First-principles data

Compound & Space group & lab value & Theory & Remark & Result \\
\hline
monoclinic La4N2SeTe2 & C2/m & - & r²SCAN+rVV10 & - & bulk over shear modulus 1.91; longitudinal sound speed 3.79 km/s; transverse sound speed 2.11 km/s; mean sound speed 2.35 km/s; Debye temperature 232 K; minimum lattice thermal conductivity 0.49 W/(m K) \\
SrLaRh2Ga4 & Amm2 & - & r²SCAN & - & interband ε2 (3 eV) 11; interband ε2 (5 eV) 6.0 \\
orthorhombic LiO4RhSn & Imma & - & r²SCAN & - & bulk modulus 117 GPa \\
TbCrO4 & I4122 & TbCrO4 (I41/a): ordered moment = 1.089 μB (for Cr, 2 K, neutron powder diffraction) & HSE06 & 4f moments left out & sizes of the largest moments within atomic spheres (Cr) 0.79 μB \\
monoclinic As2Se3Sn6Te & C2/m & - & HSE06 & - & calculated band gap with spin-orbit coupling 0.00 eV \\
tetragonal AlBa4Mg3 & P4/mmm & - & r²SCAN & - & mean Bader charge (Ba) 0.94 e; mean Bader charge (Mg) -0.82 e; mean Bader charge (Al) -1.31 e \\
monoclinic Co4Ni2Rh3 & C2/m & - & r²SCAN & - & volume 12.0 Å³/atom \\
monoclinic CrK3Sc2Se6 & C2/m & - & r²SCAN+rVV10 & - & site moments (Cr) 2.97 μB \\
orthorhombic AlAs2Cs2Na & Ibam & - & HSE06 & - & calculated band gap 2.08 eV \\
trigonal BaNpO6Pd & P-31c & - & r²SCAN shifted to the HSE06 gap & - & onset of direct absorption at 1 per μm 2.92 eV; calculated onset above band gap 0.05 eV; onset of direct absorption at 10 per μm 3.95 eV; direct absorption at 589 nm 0.00 per μm; efficiency of an ideal solar cell 0.5 μm thick by direct absorption 5.4 % \\
monoclinic As2LiNaSn & C2/m & - & r²SCAN+rVV10 & - & nearest neighbours (Li–As) 2.55 Å; nearest neighbours (Sn–As) 2.61 Å; nearest neighbours (Na–As) 2.90 Å \\
trigonal Cl6CsKRh & P312 & - & r²SCAN+rVV10 & - & volume 34.3 Å³/atom \\
monoclinic Co5KSe8 & C2/m & - & r²SCAN & - & volume 18.8 Å³/atom \\
monoclinic CoLuScSi2 & C2/m & - & r²SCAN & - & mean Bader charge (Lu) 1.46 e; mean Bader charge (Sc) 1.54 e; mean Bader charge (Co) -0.78 e; mean Bader charge (Si) -1.11 e \\
bandylite (BClCuH4O4) & - & - & r²SCAN & - & distance to the next valence band of its spin 0.00 eV \\
tetragonal RuSnZn & I4/mmm & - & r²SCAN & - & quadrupole coupling size (Zn) 29.3 MHz; highest NQR line (Zn) 8.40 MHz; field gradient Vzz (Sn) -3.12 ×10²¹ V/m²; field gradient's asymmetry (Sn) 0.00 \\